lacunar spinel GaV4S8 (F-43m): calculated and measured properties

Net moment: calculated: SCAN 0.385 μB/atom; HSE06 0.385 μB/atom; BEEF-vdW 0.385 μB/atom; PBE 0.385 μB/atom; RPBE 0.385 μB/atom; LDA 0 μB/atom; PBE0 0.538 μB/atom; r2SCAN 0.385 μB/atom; PBEsol 0.33 μB/atom; PBE+U 0.538 μB/atom; vdW-DF3-opt2 0.056 μB/atom; PBE+D3 0.076 μB/atom; revPBE+D3 0.076 μB/atom; B3LYP 0.538 μB/atom | expt.: 0.062 μB (saturation moment per atom)
Band gap: calculated: r2SCAN+D4 0.00 eV; vdW-DF3-opt2 0.00 eV; LDA 0.00 eV; PBEsol-1/2, on the r2SCAN structure 0.00 eV; MS2 0.00 eV; HLE17, on the r2SCAN structure 0.00 eV; rVV10 0.00 eV; revPBE 0.00 eV; PBE0 1.72 eV; r2SCAN0 2.37 eV; B3LYP 1.59 eV; PBE 0.00 eV; HSEsol 0.83 eV; HSE06 0.26 eV | expt.: 0.2 eV (single crystal, 300 K, extrapolation of the optical conductivity edge); 0.26 eV (cubic lacunar spinel, single crystal, 300 K, infrared reflectivity)
Bulk modulus: calculated: RPBE 65 GPa; r2SCAN+D4 85 GPa; BLYP 57.8 GPa; PBEsol 89.9 GPa; r2SCAN+D3 86.8 GPa; vdW-DF2 63.5 GPa; PET-OMat, Reuss's bound at 300 K, on a structure that the potential relaxed and DFT didn't 61.1 GPa; revPBE 67.3 GPa; LDA 98.1 GPa; PBE 74.3 GPa; r2SCAN0 65.1 GPa; r2SCAN+rVV10 86.2 GPa; r2SCAN 81.1 GPa; SCAN 80.4 GPa | expt.: 116.3 GPa (single crystal, 295 K, single-crystal synchrotron X-ray diffraction in a diamond anvil cell)
Lattice constant a: calculated: MS2 9.833 Å; r2SCAN 9.703 Å; LAK 9.832 Å; revPBE+D3 9.46 Å; r2SCAN+D3 9.634 Å; OFR2 9.581 Å; PBEsol 9.512 Å; PBE 9.728 Å; HSE06 9.848 Å; LDA 9.419 Å; PBE0 9.881 Å; rev-vdW-DF2 9.6 Å; rVV10 9.724 Å; revPBE 9.817 Å | expt.: 9.665 Å (295 K, synchrotron powder X-ray diffraction); 9.661 Å (diffraction)
Highest zone-center phonon (calculated without LO-TO splitting): calculated: r2SCAN 457 cm⁻¹ | expt.: 443.1 cm⁻¹ (cubic lacunar spinel, single crystal, 100 K, infrared reflectivity)
Volume: calculated: r2SCAN 17.57 Å³/atom; PBE 17.7 Å³/atom; vdW-DF-cx 16.71 Å³/atom; r2SCAN+rVV10 17.32 Å³/atom; B3LYP 19.5 Å³/atom; LDA 16.07 Å³/atom; r2SCAN+D4 17.33 Å³/atom; HSE06 18.37 Å³/atom; PBE+D3 16.66 Å³/atom; RPBE 18.38 Å³/atom; PBEsol 16.72 Å³/atom; PET-OMat-S (machine-learned potential) 17.67 Å³/atom; PBE0 18.55 Å³/atom; HSEsol 17.59 Å³/atom | expt.: 17.34 Å³/atom (diffraction)